Calculated properties

Rb3NaTh3S8 (R-3m) | r²SCAN+rVV10 | volume: 30.6 Å³ per atom
KCeSe2 (R-3m) | r²SCAN+rVV10 | volume: 31.1 Å³ per atom
BaCaN (P3m1) | r²SCAN+rVV10 | volume: 28.6 Å³ per atom
Li4Pr3Ge4 (Immm) | DFT (r2SCAN) | volume: 20.7 Å³ per atom [measured: volume = 20.36 Å³/atom (200 K, diffraction)]